ScBiSb2S3Te3 (Pm)
functional: rev-vdW-DF2
conduction-band effective mass: 0.44 mₑ

MgPd4Sn2 (0001) (R-3m, no. 166), 7.2 Å thick film
functional: r²SCAN
mean nearest-neighbour (NN) spacing: 2.627 Å
distance between the top and bottom atomic planes of the slab: 5.063 Å
shortest interatomic distance: 2.532 Å

SnS2 (Fd-3m)
functional: LAK
formation energy from the elements: -0.52 eV/atom
measured: SnS2 (P-3m1): formation enthalpy = -150 kJ/mol, or -0.53 eV/atom (298 K, thermochemical tables)

LaAgPb (11-20) (P6_3mc, no. 186), 4.9 Å thick film
functional: HISS+SOC
calculated energy gap: 0.33 eV

Ca2PdIn (P4/mmm, no. 123)
functional: PET-OMat-S (machine-learned potential)
remark: doubtful: it relaxed to a cell whose proportions differ from the given one's by over 8%
formation energy from the elements: -0.56 eV/atom

2H-tungsten diselenide, Ge_W center, sublattice concentration 1/18
functional: PET-OMat-S+D3(BJ) (machine-learned potential)
ΔE_sub: 3.43 eV

Ti2Pt3Pd3 (P6_3/mmc, no. 194), neutral Pd_Ti center (site 1 of 2), supercell size: 48 atoms, reference: pure elements
functional: r²SCAN
formation enthalpy: 3.33 eV

thallium(I) telluride (Tl2Te) (P-3m1, no. 164)
functional: HSE12s
calculated energy gap: 0.31 eV